calcium iridate (space group Cmcm, No. 63) by r2SCAN → calculated band gap 0.00 eV; vs lab value: band gap = 0.34 eV (post-perovskite, resistivity)
TaNbCo (space group Fmmm, No. 69), (110) surface, film thickness 6.4 Å by HSE06 → calculated band gap 0.00 eV
In₃Ga₂P₅ (space group C2, No. 5), (100) surface, film thickness 4.5 Å by LDA (remark: doubtful: the gap is so narrow that the bands may be crossed or inverted) → calculated band gap 0.05 eV
CdZnS₂ (space group Pmn2₁, No. 31), (100) surface, film thickness 7.9 Å by vdW-DF-C09 → calculated band gap 2.32 eV